Calculated properties

Q: What does HSE06 give for WTi2VC4 (Pmm2) (on the lattice of WMo2VC4)?
A: The density of electronic states g(E) within roughly 0.2 eV on either side of the Fermi level is 0.534 states/eV per atom.

Task: estimate the HISS result for NbCoNiSi2 (F222) (remark: doubtful).
Answer: V/N 13 Å³/atom

Task: estimate the HSE12s result for rhombohedral SrIrGe2 (R-3m) (remark: without LO-TO splitting).
Answer: highest Γ-point phonon frequency 203 cm⁻¹

Q: What does PET-OMAD-S (machine-learned potential) give for rock-salt YP (Fm-3m)?
A: The G_H is 57.40 GPa, the isotropic Young's modulus in the Voigt–Reuss–Hill (VRH) scheme is 142.9 GPa, the single-crystal elastic constant C11 is 220.3 GPa, the single-crystal elastic constant C12 is 29.84 GPa, the single-crystal elastic constant C44 is 40.39 GPa and the highest Γ-point phonon frequency of the simulation cell is 284.8 cm⁻¹.

Q: What does PET-MAD-S 1.6 (machine-learned potential) give for V4MoAl (P4/mmm)?
A: The V/N is 14 Å³/atom.

Q: What does PBEsol give for triclinic ordered Mg0.2Zn0.8S0.8Te0.2 (P1)?
A: The B_0 is 67 GPa.

Q: What does PBEsol give for ZrCuIn (F-43m)?
A: The B_0 is 111 GPa.

Q: What does r2SCAN give for monoclinic Cu2CdSiSTe2Se (Cm) (applied [100]–[010] shear of +2.4%)?
A: The calculated minimum direct energy gap is 0.644 eV.

Q: What does LDA give for rhombohedral BaAu2In (R-3m)?
A: The V/N is 26 Å³/atom.

Q: What does r2SCAN give for tetragonal Ti4WRu3 (I4/mmm)?
A: The bulk resistivity at room temperature is 21 μΩ-cm.

Task: estimate the rev-vdW-DF2 result for 1T-HfS2 (P-3m1) ((0001) biaxial strain, ε = +1.5%).
Answer: lowest q = 0 optical phonon frequency ν_opt (minus sign if imaginary) 149.4 cm⁻¹

Task: estimate the MACE-MPA-0+D3(BJ) (machine-learned potential) result for orthorhombic LuAuOS (Cmme).
Answer: E_f -2.1 eV/atom

Q: What does r2SCAN+SOC give for hexagonal MgLaZn (P-62m)?
A: The density of electronic states g(E) within roughly 0.2 eV on either side of the Fermi level is 0.805 states/eV per atom.

Task: estimate the HSE12s result for tetragonal TiSiC2 (P-4m2) (uniaxial strain ∥ [001]: +2%).
Answer: calculated E_g 0.9 eV

Task: estimate the PET-MAD-S 1.6 (machine-learned potential) result for orthorhombic CaLaNi2Si4 (Amm2) (under an applied pressure of 4 GPa).
Answer: V/N 17 Å³/atom

Task: estimate the r2SCAN0 result for tetragonal LaVO4 (I4_1/a).
Answer: calculated E_g 5.9 eV
In experiments on LaVO4 (monoclinic monazite, P21/c), the band gap is 3.5 eV (powder).

Q: What does PET-OMat-S (machine-learned potential) give for orthorhombic Pd4Pt (Fmmm)?
A: The highest Γ-point phonon frequency of the simulation cell is 205.8 cm⁻¹.

Task: estimate the r2SCAN result for orthorhombic ordered Ge0.25Sn0.625Si0.125 (Cmm2) ((001) biaxial strain, ε = +1.5%).
Answer: longest Si bond length in the first coordination shell 2.646 Å and lattice strain Δd/d_0 of the (001) planes -1.556 %

Q: What does HSE06 give for rhombohedral ordered Sn0.25Si0.75 (R3m) ((0001) biaxial strain, ε = -1.6%)?
A: The calculated minimum direct energy gap is 1.161 eV.

Q: What does HSE06+D3 give for rhombohedral Cu2SnBr6 (R-3) (under an applied pressure of 2 GPa)?
A: The V/N is 25 Å³/atom.

Task: estimate the r2SCAN result for SrPb5Se6 (C2/m) (remark: without LO-TO splitting).
Answer: highest Γ-point phonon frequency 145 cm⁻¹

Q: What does r2SCAN+rVV10 give for graphite (C) (P63/mmc) (+3.6% shear strain between [11-20] and [0001])?
A: The calculated E_g is 0.0 eV.
When unstrained C (graphite, P63/mmc) is measured, the band gap is 0.0 eV (0 K).

Task: estimate the PBEsol result for AgAu5In (Cm).
Answer: E_f -0.1 eV/atom

Task: estimate the r2SCAN result for MgPb3S4 (C2/m).
Answer: V/N 25 Å³/atom